Ti3CrCuTe8 (space group R3m) by vdW-DF-C09 (remark: doubtful: it includes the strain energy of another functional's geometry) -> energy relative to the composition-weighted average of Ti₄CuTe₈ and Cr₄CuTe₈ in their F4̄3m forms -5.558 meV per atom
Ba3Si2As4 (space group C2/c), (001) surface, 6.5 Å film by PET-OMat-S (machine-learned potential) -> surface energy per unit area 0.28 J/m²
ZrNbN₂ (space group No. 186) by DFT-PBEsol -> B0 289 GPa
Ag₂SiTe₃ (space group No. 9) by MACE-MPA-0 (machine-learned potential) -> volume 31.4 A^3/atom
Ti₃Ir₂CuGaAl₂(010) slab (space group No. 38), 18.6 Å thick film by DFT-r2SCAN -> theoretical energy band gap 0.00 eV
La2RuAgC (space group P4/mmm) by DFT-r2SCAN -> N(E) within ~0.4 eV of EF 0.493 states/eV per atom
Ca₃Zn₅Ru₂O₁₂ (space group No. 155) by DFT-HSE06 -> theoretical energy band gap 1.69 eV
LaYPd₂In₄(010) slab (space group No. 38), 11.4 Å thick film by DFT-r2SCAN -> WF 3.87 eV
CdZnS2 (space group Pmc21) by Stillinger-Weber (force field) -> volume 22.2 A^3/atom
orthorhombic perovskite potassium niobate, Ru-for-Nb substitution, substitution level 1/8 by DD-RSH-CAM -> theoretical maximum gap around the Fermi energy 3.494 eV, theoretical energy of the lowest unoccupied state relative to the highest occupied state 3.494 eV, total spin moment ms of the cell 3 μB, maximum spin magnetic moment on a single atom 1.798 μB
AgGaSSe (space group I212121) by rVV10 -> theoretical maximum gap around the Fermi energy 0.650 eV, theoretical energy of the lowest unoccupied state relative to the highest occupied state 0.650 eV [measured: AgGaSSe (alloy, I-42d): band gap 2.33 eV (nanostructure, UV-vis absorption edge extrapolation)]
Ba₂Pd₄InSn₃ (space group No. 115), neutral In antisite on the Pd site (site 3 of 3), relative to the pure elements, supercell of 30 atoms by r2SCAN+SOC (remark: doubtful: it includes the strain energy of another functional's geometry) -> E_form 0.58 eV
WMoSSe₃ (space group No. 26) by DFT-r2SCAN (remark: doubtful: it includes the strain energy of another functional's geometry) -> formation enthalpy -0.74 eV atom⁻¹
Ag2SnSTe2 (space group Cmc21) by DFT-r2SCAN -> volume 30.1 A^3/atom
Zr₅In (space group No. 189), Mo-for-Zr substitution (next to 2 In and 10 Zr), substitution level 1/30 by DFT-PBEsol -> substitution energy 0.92 eV
Co3Ni5 (space group P2/m) by EAM (force field) -> volume 11.0 A^3/atom
Ag₅AuIn₄Sb₄ (space group No. 2) by DFT-r2SCAN (remark: doubtful: the cells may differ in a second way, such as a distortion that only some of them made, so their differences needn't come from the stated change) -> density 8.259 g/cm3, a 6.816 Å, unit cell dimension b 6.881 Å, c lattice constant 7.967 Å
Sr₂SbBr(100) slab (space group No. 141), 9.7 Å thick film by DFT-HSE06 -> theoretical energy band gap 1.70 eV
RbIrPoO6 (space group P312), (11-20) surface, 5.5 Å film by DFT (LDA) (remark: doubtful: it includes the strain energy of another functional's geometry) -> surface energy per unit area 0.51 J/m²
CuInSTe(010) slab (space group No. 9), 4.1 Å thick film by DFT-PBEsol -> electron affinity χ 3.83 eV
TaW₅Mo₃ (space group No. 2) by DFT-HSE06 -> N(E) within ~0.4 eV of EF 0.340 states/eV per atom
AuIn2 (space group Fm-3m), (311) surface, 11.8 Å film by DFT-r2SCAN -> N(E) within ~0.2 eV of EF 0.439 states/eV per atom
FeCoPt2O6 (space group Cmmm) by DFT-PBEsol -> formation enthalpy -0.78 eV atom⁻¹
Au₃InSb₂ (space group No. 63) by PET-OMat-S (machine-learned potential) -> formation enthalpy -0.12 eV atom⁻¹
MoNi₉Ga₂ (space group No. 123) by rev-vdW-DF2 -> N(E) within ~0.4 eV of EF 0.709 states/eV per atom
La₆RhTe₂ (space group No. 157) by DFT-PBEsol -> N(E) within ~0.4 eV of EF 0.982 states/eV per atom
Mg5Zn3 (space group P63/mcm), neutral He interstitial, 32-atom cell by DFT-PBEsol -> N(E) within ~0.4 eV of EF 0.336 states/eV per atom
Ag₂Cu₃(100) slab (space group No. 123), 6.9 Å thick film by DFT-r2SCAN -> WF 4.19 eV
Pb₈Mg₂Te₅SSe₄ (space group No. 38) by PET-OMat-S (machine-learned potential) (remark: doubtful: the cell and its end members may not have kept one structure) -> energy relative to the composition-weighted average of Pb₄MgS₃Se₂ and Pb₄MgTe₃Se₂ in their I4mm forms 14.45 meV per atom
AlB₄N₅ (space group No. 82), neutral N vacancy defect (3-fold site), 30-atom simulation cell by DD-RSH-CAM (remark: doubtful) -> theoretical maximum gap around the Fermi energy 2.381 eV
Mg4Rh7As6 (space group Im-3m), neutral Rh vacancy (4-fold site), 34-atom cell, from the pure elements by OFR2 (remark: doubtful: it includes the strain energy of another functional's geometry) -> E_form 1.30 eV
LiCuRuBr₆ (space group No. 146) by rev-vdW-DF2 -> magnetic moment 0.22 μB per atom